With r2SCAN, we obtain for the AlCrTaC (10-10) surface (space group P6_3mc, No. 186) (10.3 Å thick layer) a near-Fermi-level density of states (DOS, window half-width ≈ 0.2 eV) of 0.451 states/eV per atom and a spin polarisation in the vicinity of the Fermi level of 21.27 %. Calculations on ZrOTe (space group P4/nmm) with HSE06+D3 yield an atomic volume of 19.8 Å^3/atom. Calculations on Ru2Ge3 (space group I4/mmm) with LDA yield a near-Fermi-level density of states (DOS, window half-width ≈ 0.4 eV) of 0.780 states/eV per atom, a spin polarisation in the vicinity of the Fermi level of 2.25 % and a highest spin magnetic moment among all atomic sites of 0.285 μ_B. Calculations on the (100) surface of Sc4Ga2O (space group I4/mmm) (4.2 Å film) with r2SCAN (remark: doubtful: the gap is so narrow that the bands may be crossed or inverted) yield a calculated smallest direct gap of 0.256 eV. With HSEsol, we obtain for Heusler AlTiZr2 a calculated VBM–CBM gap of 0.00 eV. With BEEF-vdW, we obtain for Mg5La6Ag (space group Cmmm) a near-Fermi-level density of states (DOS, window half-width ≈ 0.4 eV) of 1.117 states/eV per atom. Calculations on a neutral In antisite on the As site in Ga2InN2As (space group P3m1, No. 156) (supercell of 24 atoms) with r2SCAN yield an average outward displacement of the defect's nearest neighbors of 0.118 Å and a max. displacement of host atoms of 0.202 Å. With r2SCAN+D3(BJ)-ATM, we obtain for the neutral As vacancy (site 4 of 7) in Al2GaIn4As7 (space group Cm, No. 8) (42-atom supercell, referenced to the pure elements) (remark: doubtful) an E_form of 3.06 eV. Calculations on a 2D slab of ordered ZrS0.5Se1.5 (space group Pmn2_1, No. 31) (1-layer-thick film) with HSEsol yield an E_vac − E_CBM of 5.11 eV. Calculations on NiHfSi3 (space group Cmmm, No. 65) with PET-OMat-S (machine-learned potential) yield an atomic volume of 14.9 Å^3/atom. With PBEsol+U, we obtain for a Ta atom occupying a Ni lattice site in NiBa3O4 (space group R-3c, No. 167) (1 in every 4 substituted) a total spin magnetic moment of the cell of 5 μ_B and a highest spin magnetic moment among all atomic sites of 1.524 μ_B. Calculations on the SnNi3Pt4 (100) surface (space group I4/mmm, No. 139) (5.8 Å thick layer) with HSE06 (remark: doubtful: the cells may be in different spin or electronic states, so their differences needn't come from the stated change) yield a near-Fermi-level density of states (DOS, window half-width ≈ 0.2 eV) of 0.370 states/eV per atom, a spin polarisation in the vicinity of the Fermi level of -27.93 % and a highest spin magnetic moment among all atomic sites of 1.299 μ_B. Calculations on a (11-20) film of NaTiS2 (about 10 Å thick) with r2SCAN yield a near-Fermi-level density of states (DOS, window half-width ≈ 0.2 eV) of 0.408 states/eV per atom. With MS2, we obtain for the PbMgSSe (11-20) surface (space group P-6m2, No. 187) (9.9 Å thick layer) (remark: doubtful: it includes the strain energy of another functional's geometry) an E_surf of 0.49 J m⁻². Calculations on HfNb3CN2 (space group C2) with r2SCAN yield a near-Fermi-level density of states (DOS, window half-width ≈ 0.4 eV) of 0.383 states/eV per atom. Calculations on a (10-10) slab of indium mononitride (InN) (12.3 Å thick layer) with SCAN yield an E_vac − E_CBM of 4.96 eV. In experiments on InN (P63mc), the electron affinity is 5.8 eV (approximate). Calculations on the ordered In0.5Ga0.5P (010) surface (space group Cm, No. 8) (8.0 Å thick layer) with HSE06 yield a calculated smallest direct gap of 2.305 eV. In experiments on bulk In0.5Ga0.5P (alloy, F-43m), the band gap is 1.85 eV (direct). With HSE03, we obtain for Rh2Ni (space group Pmmn) a magnetization M of 0.62 μB per atom. With r2SCAN+rVV10, we obtain for the Zn2Mg2Sr (100) surface (space group I4/mmm, No. 139) (13.3 Å thick layer) a work function Φ of 3.41 eV. With PBEsol, we obtain for the CdK2SbH (100) surface (space group P2_1/m, No. 11) (21.2 Å thick layer) an ionization energy of 2.05 eV. With LDA, we obtain for a Mo atom occupying a Nb lattice site in NbHf4C4 (space group I4/m, No. 87) (1 in every 4 substituted) (remark: doubtful: it includes the strain energy of another functional's geometry) a substitutional energy of 0.66 eV. With PBEsol, we obtain for a (11-20)-oriented film of Al2LaGe2 (thickness of about 8 Å, with substitution of the outermost La by Y) a work function Φ of 3.92 eV. With rev-vdW-DF2, we obtain for a 2D slab of rhombohedral chromic chloride (2 ML) an ionization energy of 6.73 eV. Calculations on an Al atom occupying a Ga lattice site (site 4 of 4) in ordered GaP0.5As0.5 (space group Pmc2_1, No. 26) (6.25% Al-doped) with r2SCAN yield a calculated widest band gap in the vicinity of the Fermi level of 1.571 eV and a calculated energy of the lowest unoccupied state relative to the highest occupied state of 1.571 eV. Experimentally, undoped GaP0.5As0.5 (alloy, F-43m) has a band gap of 2.0 eV (300 K).